Compound, Space group, Case, Functional, Average volume per atom [A^3/atom], observed
hexagonal GeSb4Te7, -, -, HSE06+D3, 29.4, -
KY2CuS4, Cmcm, -, r2SCAN+rVV10, 22.4, volume = 22.50 Å³/atom (diffraction)
Nb2Cr2C3, "R-3m, No. 166", spin polarization neglected, r2SCAN+rVV10, 10.7, -
K2LiNbO4, "P21/c, No. 14", -, HSE06, 18.0, -
t-LaVO4, -, -, r2SCAN, 15.2, "LaVO4 (P21/c): volume = 13.90 Å³/atom (293 K, diffraction)"
α-CoSn3, -, -, r2SCAN, 21.1, -
Sc6SiS5, "C2/m, No. 12", -, r2SCAN, 18.2, -
ScMnAl4, "I4/mmm, No. 139", -, r2SCAN, 16.0, -
CdSc2S4, Fd-3m, -, r2SCANh, 22.3, -
CuTe8S7O32, "P1, No. 1", -, r2SCAN, 15.7, -
PrCd3P3, "P63/mmc, No. 194", -, r2SCAN+rVV10, 23.8, volume = 23.51 Å³/atom (diffraction)
Cu2B2SeS3, "C2, No. 5", -, HSE06, 14.8, -